First-principles data

crystal	space group	system	theory	atomic volume [Å³ per atom]	experimental value
ZrMo2SiC4	P3m1	+0.5% equibiaxial strain in (11-20)	PET-OMAD-S (machine-learned potential)	13	-
PdNiGe2	P21/m	-	rev-vdW-DF2	15	-
ordered Al0.5Ga0.5N	P3m1	-	PET-OMat-S+D3(BJ) (machine-learned potential)	11	-
As2SO2	P1	P1 ordering, 44% unlike pairs	SevenNet-l3i5+D3(BJ) (machine-learned potential)	20	-
Ni4Au2CuAgPb8	C2/m	-	r2SCAN	21	-
ordered Cu4Sn0.5Ge0.5	P422	-	r²SCAN+SOC	14	-
ordered Al0.5In0.5N	P3m1	-	r2SCAN	13	-
Sn5OSe4	C2/m	pressure: 3 GPa	PBEsol	23	-
Sc3Hf2N4	R-3m	-	PBEsol	13	-
Ti4CoCu8Al3	P4/mmm	pressure: 8 GPa	PBEsol	12	-
In2Se	P63/mmc	-	PET-OMat-S (machine-learned potential)	30	-
RuSi2	Fm-3m	-	rSCAN	15	-
C18H16Cl2N4Pd	P-1	pressure: 0.5 GPa	PET-OMat-S+D3(BJ) (machine-learned potential)	10	C18H16Cl2N4Pd (P-1) at ambient pressure: volume = 10.46 Å³/atom (100 K, diffraction)
mu-Ta6Ni7	-	-	PBEsol	13	-
Rh3Zn2Sb	P-3m1	-0.8% uniaxial strain parallel to [11-20]	PET-MAD-S 1.6 (machine-learned potential)	14	-
ZrSiO4	Cmmm	-	MACE-MPA-0 (machine-learned potential)	11	ZrSiO4 (I41/amd): volume = 10.90 Å³/atom (diffraction)